Computed values

## NbTi₂O₆ [P4₂/mnm, tetragonal], (100)-oriented surface
r2SCAN results
r2SCAN energy change on adsorption of H₂ without dissociation: -0.12 eV

## AlZn₂O₂N [Cmc2₁, orthorhombic]
HSE06 results
heat of formation: -1.56 eV/atom

## Mg(ClO₃)₂·2H₂O [P2₁/c, monoclinic]
r²SCAN+rVV10 results
bulk modulus: 26 GPa

## Be₃₁CuO₃₂ [Fmm2, orthorhombic]
r2SCAN results
bulk modulus: 209 GPa

## 1T-TaS₂
r2SCAN results
magnetization M: 0.00 μ_B/atom

## ordered Ba₂GeTe₂.₅Se₁.₅ [P1, triclinic]
HSE06 results
calculated band gap: 1.45 eV

## Nb₂BiO₆ [C2/m, monoclinic], neutral v(O)
r2SCAN results
M_tot(with vacancy) − M_tot(pristine): 1.93 Bohr magnetons

## Nb₂Tl₅S₄Br₉ [Immm, orthorhombic]
r²SCAN+rVV10 results
volume per atom: 28.7 Å3/atom

## Ni₁₁Zn₂O₁₃ [Immm, orthorhombic], (011)-oriented surface
r²SCAN+U results
E_vac − E_VBM: 4.62 eV

## 2H-WS₂ [P6₃/mmc, hexagonal]
r²SCAN+D4 results
volume per atom: 18.2 Å3/atom
observed: volume 17.68 Å³/atom (diffraction)

## Ti₂₃Zn₁₂GeO₆₀ [Cm, monoclinic]
r2SCAN results
magnetization M: 0.00 μ_B/atom

## YAl31C16Se8S8 [P1]
r2SCAN results
calculated SOC-corrected band gap: 1.50 eV